Computed values

## MgZn2N2 [P-3m1], (10-11) surface, 7.7 Å film
HSE06 hybrid DFT results
calculated smallest valence-to-conduction band gap at the same k-point: 1.440 eV

## SrRh6SbAs3 [P-6m2]
DFT (PBEsol) results
electronic density of states near the Fermi level (within about 0.4 eV): 0.497 states/eV per atom

## hexagonal Ni2Zn3Sn2 [P63/mmc, hexagonal]
DFT-LDA results
electronic density of states near the Fermi level (within about 0.4 eV): 0.287 states/eV per atom

## M'-YTaO4
evGW@r²SCAN results
calculated largest eigenvalue gap in the neighborhood of the Fermi level: 6.442 eV
calculated ε(lowest unoccupied) − ε(highest occupied): 6.442 eV
experiment: optical gap 5.1 eV (at an unstated temperature, from absorption and luminescence, on a powder)

## ordered Sn0.5Ge0.5Bi2Te4, Sb-for-Bi substitution (SbBi) (site 1 of 2) in a sheet, doped with 25% antimony
r²SCAN+SOC results
ionization potential: 5.0 eV

## tetragonal Ta2TiO6 [P42/mnm, tetragonal]
DFT (PBEsol) results
electronic density of states near the Fermi level (within about 0.4 eV): 0.519 states/eV per atom
DOS spin polarization near EF: 13.20 %
maximum spin magnetic moment on a single atom: 0.390 μB

## tetragonal WPt9In2 [P4/mmm, tetragonal], neutral vacant Pt site (VPt) (site 2 of 4), 24 atoms per supercell
AM05 results
electronic density of states near the Fermi level (within about 0.4 eV): 0.535 states/eV per atom

## Co2Si-type Pd2Sn
PET-OMat-S (machine-learned potential) results
average volume per atom: 17 Å3/atom

## monoclinic Sc3Cu6Ga5 [C2/m, monoclinic]
HSE06 hybrid DFT results
electronic density of states near the Fermi level (within about 0.4 eV): 0.388 states/eV per atom

## Ca2Ni2GaC [Immm]
MACE-MPA-0 (machine-learned potential) results
wavenumber of the lowest-lying optical phonon at the Brillouin zone centre (negative if imaginary): 103.2 cm^-1

## L12 Ni3Sn [Pm-3m, cubic]
DFT (PBEsol) results
electronic density of states near the Fermi level (within about 0.4 eV): 0.837 states/eV per atom

## SnGe6Si [I-4]
HSE06 hybrid DFT results
average volume per atom: 24 Å3/atom